| Compound | Space group | Case | Method | Remark | Result | experimental value |
|---|---|---|---|---|---|---|
| WMnCoGa | I4/mmm | - | AM05 | - | calculated band gap 0.00 eV | - |
| CuAu-ordered CuInS₂ | P4̄m2, no. 115 | +3% biaxial strain in the (100) plane | BEEF-vdW | without LO-TO splitting | top zone-centre optical mode 267 cm-1 | unstrained CuInS2 (I-42d): highest zone-centre phonon = 328 cm⁻¹ (infrared spectroscopy) |
| orthorhombic ZrCu₂Ni₂Ga | Imm2, no. 44 | - | r2SCAN | - | average distance d_avg from Cu to the 6 nearest atoms 2.397 Å | - |
| beta-HgS | F4̄3m, no. 216 | - | MS-PBEl | - | calculated band gap 0.00 eV | HgS (F-43m): optical gap = 0.54 eV (film, absorption edge from transmission and reflection) |
| monoclinic ordered NbAs₀.₇₅P₀.₂₅ | C2, no. 5 | - | PBEsol | - | calculated band gap 0.00 eV | - |
| monoclinic IrRu | C2/m, no. 12 | - | r2SCAN+SOC | doubtful: it includes the strain energy of another functional's geometry | mixing energy relative to Ru and Ir in the P63/mmc structure -87.05 meV atom⁻¹ | - |
| orthorhombic HfZrCoNi | Amm2, no. 38 | - | rev-vdW-DF2 | - | volume per atom 15.9 Å^3/atom | - |
| monoclinic BeCdGeS₂O₂ | C2, no. 5 | - | MACE-MPA-0+D3(BJ) (machine-learned potential) | - | formation enthalpy -1.31 eV atom⁻¹ | - |
| monoclinic KAgTl₂O₂ | Cm, no. 8 | - | HSE06 | - | lowest zone-center optical phonon frequency (negative if imaginary) 36.48 cm-1 | - |
| tetragonal TaTiW₃ | I4mm, no. 107 | - | r2SCAN+rVV10 | - | DOS near EF (about ±0.2 eV) 0.866 states/eV per atom | - |
| rhombohedral HfNb₂Si₂C₅ | R3m, no. 160 | - | HSE06 | - | volume per atom 12.9 Å^3/atom | - |
| trigonal RbPtO₆Cl | P312, no. 149 | +1% uniaxial strain along [0001], other dimensions held | optB88-vdW | - | strain energy 0.309 meV atom⁻¹; σ_uniaxial (tensile > 0) 0.652 GPa | - |
| ZrTiCu4In2 | P4/mmm | - | HSE06 | - | formation enthalpy -0.22 eV atom⁻¹ | - |
| triclinic MnCr₂S₄ | P1̄, no. 2 | - | HSE06 | - | calculated band gap 1.64 eV | - |
| trigonal Cs₂AgIrCl₆ | P3̄m1, no. 164 | - | r2SCAN | - | lowest zone-center optical phonon frequency (negative if imaginary) 40.32 cm-1; average high-frequency dielectric constant 3.034; static refractive index n(0) averaged over directions 1.742; signed birefringence (nε − nω) 0.085 | - |
| orthorhombic VRh₂Cu | Ama2, no. 40 | - | PBEsol | - | DOS near EF (about ±0.2 eV) 0.519 states/eV per atom; isotropic shear modulus μ (Hill approximation) 98.40 GPa; VRH-averaged elastic modulus E 261.0 GPa; ν (Hill average) 0.326; polycrystalline longitudinal elastic wave velocity vl 6.054 km s⁻¹; shear sound speed (polycrystalline) 3.076 km s⁻¹ | - |
| trigonal ordered Ga₀.₅Al₀.₅As | P3m1, no. 156 | - | GFN1-xTB (tight binding) | - | volume per atom 22.8 Å^3/atom | - |
| hexagonal Ca₃SeC₃ | P6̄m2, no. 187 | - | PBEsol | - | harmonic average of the effective mass of holes over crystal directions 0.587 m_e; isotropic shear modulus μ (Hill approximation) 31.06 GPa; VRH-averaged elastic modulus E 80.16 GPa; single-crystal elastic constant C11 114.1 GPa; single-crystal elastic constant C12 64.37 GPa | - |
| orthorhombic V₅W₃ | Cmmm, no. 65 | on the lattice of Ta5W3 | r2SCAN | - | mean distance to the closest neighbouring atom 2.805 Å; mean radius of the first coordination shell around the vanadium site 2.912 Å | - |
| orthorhombic Ca₃SiO | Imma, no. 74 | -2% biaxial strain in the (001) plane | PBEsol | - | strain energy 7.621 meV atom⁻¹; average in-plane normal stress (+ tensile, − compressive) -3.105 GPa | - |
| chalcopyrite-type ZnSiP₂ | - | - | r2SCAN | - | calculated band gap 1.57 eV | band gap = 2.05 eV (chalcopyrite, single crystal, 298 K, approximate value) |
| Cs2BaMgI2Br4 | I4/mmm | - | PBEsol+D3 | - | calculated band gap 3.74 eV | - |
| tetragonal MgO | I4/m, no. 87 | - | r2SCAN+D3(BJ) | - | calculated direct gap Eg,dir 4.025 eV | MgO (magnesia, Fm-3m): band gap = 7.8 eV |
| rhombohedral ordered In₀.₂₅Ga₀.₇₅As₀.₅Sb₀.₅ | R3m, no. 160 | -3% biaxial strain in the (11-20) plane | HSE06 | - | volume per atom 26.3 Å^3/atom | - |